DFT results

At the DFT-PBEsol level, CoLa₂O₄ (I4/mmm) shows a volume of 12.8 Å3/atom. Measurements on CoLa2O4 (Cmce) find a volume of 13.50 Å³/atom (diffraction).
According to DFT-PBE, AgCuAl (Imm2) (+3% uniaxial strain along [001]) has a volume of 14.9 Å3/atom.
According to DFT (LDA), MoReS₈W₂ (P6̄m2) has a volume of 16.9 Å3/atom.
At the DFT-PBE level, SrBaHf2O6 (P4/mmm) (+0.8% biaxial strain in the (110) plane) shows a volume of 14.7 Å3/atom.